Computed values

Compound & Space group & System & Method & Remark & Ionisation energy [eV] & observed \\
\hline
(110)-oriented titanium dioxide-II surface & - & 7.0 Å thick film & OFR2 & - & 7.3 & TiO2 (P42/mnm): ionisation energy = 8.2 eV ((110) face) \\
alpha-NaVO3 & C2/c & (110) surface, 13.8 Å film & SOGGA & - & 6.8 & - \\
(001)-oriented PbAl$_2$TiO$_6$ surface & C2/c, monoclinic & 5.5 Å thick film & HSE06 hybrid DFT & - & 6.9 & - \\
(100)-oriented Rb$_2$GeClBr$_3$ surface & Immm, orthorhombic & 10.3 Å thick film & GGA-PBEsol & - & 4.7 & - \\
(100)-oriented Fe$_5$O$_8$ surface & C2/m, monoclinic & 9.5 Å thick film & HSE06 hybrid DFT & doubtful: this k-mesh is coarse for a metal & 5.2 & - \\
(101)-oriented Hg$_2$SiS$_4$ surface & I$\bar{4}$2m, tetragonal & 10.1 Å thick film & GGA-PBEsol & - & 6.2 & - \\
(110)-oriented NaRaIrH$_6$ surface & F$\bar{4}$3m, cubic & 5.6 Å thick film & r2SCAN meta-GGA & - & 4.5 & - \\
(010)-oriented CsHgBrI$_2$ surface & P2$_1$/m, monoclinic & 10.1 Å thick film & r2SCAN meta-GGA & - & 6.2 & - \\